Task: estimate the optB86b-vdW result for PdAgCoIn (space group P3m1).
Answer: average volume per atom 16.1 Å^3/atom

Q: What does MACE-MPA-0 (machine-learned potential) give for Li2Pb2Mg2O5 (space group P-3m1)?
A: The lowest zone-center optical phonon frequency (negative if imaginary) is 26.01 1/cm.

Q: What does r²SCAN+rVV10 give for diamond-cubic germanium (space group Fd-3m) (remark: without LO-TO splitting)?
A: The top zone-centre optical mode is 302 1/cm.
When it is measured, the highest zone-centre phonon is 301 cm⁻¹ (Raman spectroscopy).

Task: estimate the LDA result for Ge3N4 (space group P31c) (+1% biaxial strain in the (0001) plane).
Answer: lowest zone-center optical phonon frequency (negative if imaginary) 114.3 1/cm and average ε∞ 5.104

Q: What does PBEsol give for PbGe3Se2Te2 (space group C2/m) (remark: doubtful: the gap is so narrow that the bands may be inverted)?
A: The electron effective mass is 0.10 m_0.

Task: estimate the PBE result for WGeSi (space group I4mm).
Answer: compression modulus 186 GPa

Task: estimate the LDA result for a sheet of MoSSe (remark: doubtful).
Answer: EA 3.79 eV

Q: What does PBEsol give for In2GaPAs2 (space group Cm) (-2% isotropic strain within the (001) plane)?
A: The lattice parameter along the a axis is 13.47 Å, the b lattice parameter is 4.068 Å, the c is 5.969 Å, the calculated density is 5.379 g/cm^3, the mean distance to the closest neighbouring atom is 2.438 Å and the shortest Ga–neighbor distance in the first coordination shell is 2.332 Å.

Task: estimate the PBE result for VRuSi (space group F-43m).
Answer: electronic density of states near the Fermi level (within about 0.2 eV) 1.522 states/eV per atom and average vF 2.249 10⁵ m/s

Q: What does PBEsol give for TiCr3O6 (space group R3) ([1-100] axis strained uniaxially by +1%)?
A: The net magnetization is 0.20 μB/atom.

Task: estimate the PBE result for Zn2SnGeO6 (space group C2/m) ([001] axis strained uniaxially by -1%).
Answer: calculated bandgap 1.57 eV

Q: What does MEAM (force field) give for FeCoNi (space group P3m1)?
A: The lowest zone-center optical phonon frequency (negative if imaginary) is 119.1 1/cm.